We ran PET-OMat-S (machine-learned potential) on U₂Ir₂Ga (P4/mbm) and found that its volume is 20 Å³ per atom.
When Sn₃Si₅ (Pmm2) is calculated with GFN1-xTB (tight binding), the volume is 25 Å³ per atom.
When SrCaCu2Al6 (Amm2) is calculated with r²SCAN, the volume is 20 Å³ per atom.
When gallium niobate (C2/m) (+1.5% biaxial strain in the (001) plane) is calculated with GGA-PBEsol, the volume is 13 Å³ per atom. Experimentally, unstrained GaNbO4 (C2) has a volume of 12.59 Å³/atom (diffraction).
When Ge₂Sn₃ZnO₆ (P4mm) is calculated with rVV10, the volume is 17 Å³ per atom.
We ran HSE on chalcopyrite AgAlSe2 (I-42d) (-1% biaxial strain in the (001) plane) and found that its volume is 25 Å³ per atom. When unstrained AgAlSe2 (I-42d) is measured, the volume is 23.83 Å³/atom (diffraction).
We ran r²SCAN on Mg₄SnSiO₈ (P3m1) and found that its volume is 11 Å³ per atom.
When LaAu₇O₁₂ (Im3̄) is calculated with MACE-MPA-0 (machine-learned potential), the volume is 13 Å³ per atom.
We ran BLYP on Pb₃HgTe₄ (P4/mmm) and found that its volume is 37 Å³ per atom.
When Lu₂TaNbO₈ (P2) is calculated with GGA-PBEsol, the volume is 12 Å³ per atom.
When vanadium monotelluride (Cmcm) (+2.4% uniaxial strain along [100]) is calculated with SevenNet-0 (machine-learned potential) (remark: doubtful: it relaxed to a cell whose proportions differ from the given one's by over 8%), the volume is 22 Å³ per atom. In the lab, unstrained VTe (P63/mmc) shows a volume of 20.61 Å³/atom (diffraction).
We ran rVV10 on Cu2TeI6 (R-3) and found that its volume is 36 Å³ per atom.
We ran r²SCAN on CuIn₂Bi (R3m) and found that its volume is 25 Å³ per atom.
When Mo₂PdNiSi₂ (F4̄3m) is calculated with PET-OMat-S (machine-learned potential), the volume is 16 Å³ per atom.
When Cu₄Hg₂SiGeS₄Se₄ (P1) (at 2 GPa) is calculated with MACE-MPA-0 (machine-learned potential), the volume is 21 Å³ per atom.
When Hf4GaO8 (F-43m) (-1% biaxial strain in the (001) plane) is calculated with HSE, the volume is 15 Å³ per atom.
When MoRuIrO6 (P-3m1) (P-3m1 order with 33% unlike pairs) is calculated with GGA-PBEsol (remark: not the ground state), the volume is 10 Å³ per atom.
When TiZr₃S₄Se₄ (P3m1) (at 1 GPa) is calculated with rev-vdW-DF2, the volume is 22 Å³ per atom.
We ran PET-OMAD-S+D3(BJ) (machine-learned potential) on C₃Cl₆ (P1̄) and found that its volume is 21 Å³ per atom.
When Ti2Sn (P63/mmc) is calculated with r2SCAN+SOC, the volume is 18 Å³ per atom. Experiment gives Ti2Sn (P63/mmc) a volume of 17.81 Å³/atom (diffraction).
When RuGaCl₆ (R3̄) is calculated with HSE, the volume is 21 Å³ per atom.
When Ru₂Co₃PtAl₂ (Pmmm) is calculated with HSE (remark: doubtful: it relaxed to a cell whose proportions differ from the given one's by over 8%), the volume is 12 Å³ per atom.
We ran GGA-PBEsol on Mg2C (Fm-3m) (-2% uniaxial strain along [111]) and found that its volume is 13 Å³ per atom.
When MgCdB₄ (Fmmm) is calculated with PET-MAD-S 1.6 (machine-learned potential), the volume is 10 Å³ per atom.
When GaAl₃SbAs₃ (P3m1) (+1.2% biaxial strain in the (0001) plane) is calculated with GGA-PBEsol, the volume is 25 Å³ per atom.
We ran r2SCAN+D3(BJ) on carbon dioxide phase I and found that its volume is 14 Å³ per atom. In the lab, it shows a volume of 14.82 Å³/atom (150 K, diffraction).
We ran GGA-PBEsol on InGa2BAs4 (P-4m2) and found that its volume is 21 Å³ per atom.
We ran GGA-PBEsol on BaPb₂O₃ (C2/c) (at 2 GPa) and found that its volume is 20 Å³ per atom.
When Ta6FeAlGa (P-6) (+1% uniaxial strain along [0001]) is calculated with r²SCAN, the volume is 17 Å³ per atom.
When Nb10Mo (C2/m) is calculated with MACE-MPA-0 (machine-learned potential), the volume is 18 Å³ per atom.
We ran LDA on KTlBiH (P3m1) and found that its volume is 27 Å³ per atom.
We ran LAK on SrLa₂PbO₆ (R3̄) and found that its volume is 17 Å³ per atom.